Computed values

According to PBEsol, β′-MoO$_3$ has a cell length a of 7.253 Å, a b of 7.648 Å, a lattice parameter c of 10.67 Å and a β (conventional cell) of 132.6 deg. Measurements on it find a = 7.425 Å (neutron powder diffraction, on the paper's own axes). At the PBEsol level, a (1 0 0) slab of monoclinic ordered PbSe$_{0.5}$Te$_{0.5}$ (C2/m) (7.2 Å slab) shows a conduction band minimum below the vacuum level of 3.89 eV. At the r2SCAN level, O1 Zn1 shows a calculated largest eigenvalue gap in the neighborhood of the Fermi level of 1.266 eV and a calculated occupied-unoccupied gap of 1.266 eV. When it is measured, the band gap is 3.35 eV (wurtzite, 300 K, direct). According to r2SCAN, a (1 1 1) slab of L12 MgAg$_3$ (9.4 Å slab) (remark: doubtful) has a N(E) within ~0.2 eV of E$_F$ of 0.343 states/eV per atom. At the PBEsol level, Al2InGa3As6 (Cm) shows a mean separation ⟨d⟩ between indium and its 4 closest neighbors of 2.603 Å and a mean separation ⟨d⟩ between aluminum and its 4 closest neighbors of 2.449 Å. At the PBEsol level, a (11-20) slab of trigonal ordered Ge$_{0.25}$Si$_{0.75}$ (P3m1) (slab thickness 3.8 Å, H-passivated) shows a conduction band minimum below the vacuum level of 2.71 eV. According to HSE06, cuprite (Cu$_2$O) has a calculated largest eigenvalue gap in the neighborhood of the Fermi level of 2.042 eV and a calculated occupied-unoccupied gap of 2.042 eV. Experiment gives it a band gap of 2.1 eV (direct). According to PBE, cubic Ga1 Mn6 N2 Zn1 (Fm-3m) (remark: doubtful: it includes the strain energy of another functional's geometry) has an E$_f$ of -0.24 eV atom⁻¹. According to PBEsol, Co5Cu (P-62m) has a N(E) within ~0.4 eV of E$_F$ of 0.890 states/eV per atom, a spin polarization ratio near the Fermi energy of -58.64 % and a largest local spin magnetic moment μ$_{spin}$ of 1.593 μB. At the PBEsol level, a (1 1 0) slab of In1 P1 (10.4 Å slab) shows a conduction band minimum below the vacuum level of 4.21 eV. Experimentally, it has an electron affinity of 4.4 eV ((110) face, derived from the photoelectric threshold). According to PBEsol, a (10-10) slab of epsilon-TaN (P-62m) (10.5 Å slab) has a work function φ of 3.89 eV. In the lab, TaN (phase not stated) shows a work function of 4.3 eV (film, approximate, gate metal). According to MACE-MPA-0 (machine-learned potential), monoclinic B4 Ge1 (Cm) has a shear modulus (VRH average) of 79.35 GPa, a Young's modulus E in the Hill approximation of 202.0 GPa, a highest zone-center phonon frequency of the computed cell of 839.4 cm-1, a Poisson's ratio from the Hill-averaged bulk and shear moduli of 0.273, a longitudinal sound velocity v$_l$ (polycrystalline) of 8.057 km/s and a v$_t$ (polycrystal) of 4.505 km/s. According to PBE, a (11-20) slab of rhombohedral Pb1 S1 Sn1 Te1 (R3m) (4.4 Å slab) has a surface energy per unit area of 0.13 J m⁻². At the revPBE level, rock-salt TiN (Fm-3m) shows a N(E) within ~0.2 eV of E$_F$ of 0.406 states/eV per atom and a mean Fermi speed of 7.281 10⁵ m/s. According to HSEsol, a (1 0 0) slab of tetragonal ZrO$_2$ (5.4 Å slab) has a calculated bandgap of 4.05 eV. In the lab, bulk ZrO2 (tetragonal, P42/nmc) shows a band gap of 5.8 eV. According to PBE+D4, tetragonal Ba1 Li4 N2 (I4$_1$/amd) (remark: doubtful: it includes the strain energy of another functional's geometry) has an E$_f$ of -0.48 eV atom⁻¹. According to r2SCAN, orthorhombic Ge1 Li6 Pt6 Sn1 Zn2 (Fmm2) (remark: doubtful: it includes the strain energy of another functional's geometry) has an E$_f$ of -0.48 eV atom⁻¹. At the PBE level, a (11-20) slab of rhombohedral Al1 Ga2 In2 P5 (R3m) (4.0 Å slab) shows a surface energy per unit area of 0.51 J m⁻². At the PBE0@PBE level, a (110) film of SrCa2F6 (about 10 Å thick ({111} on the underlying cubic axes)) shows a calculated E$_g$^dir of 9.287 eV. According to PET-MAD-S 1.6 (machine-learned potential), InB2N3 (Cmc21) has an E$_f$ of -0.69 eV atom⁻¹. According to PBEsol, a (11-20) slab of rhombohedral ordered In$_{0.4}$Ga$_{0.6}$As (R3m) (8.3 Å slab) has a conduction band minimum below the vacuum level of 3.97 eV. At the PBE level, Ge3CSi4O16 (C2) shows a cell volume per atom of 14.0 Å^3/atom. At the PBE level, a neutral Ge-on-Mn antisite (Ge$_\text{Mn}$) in tetragonal Ge1 Mg1 Mn1 (P4/nmm) (simulation box of 24 atoms) shows a N(E) within ~0.4 eV of E$_F$ of 0.544 states/eV per atom, a spin polarization ratio near the Fermi energy of -12.27 %, a net magnetic moment of the simulation cell (spin only) of 14.49 μB and a largest local spin magnetic moment μ$_{spin}$ of 2.460 μB. According to PBEsol, a (1 0 0) slab of orthorhombic Ga1 Pd2 Sb1 (Pmn2$_1$) (7.5 Å slab) has an average distance from each atom to its closest neighbor of 2.516 Å, a vertical distance between the film's topmost and bottommost nuclei of 6.062 Å and a shortest interatomic distance d$_{min}$ of 2.459 Å.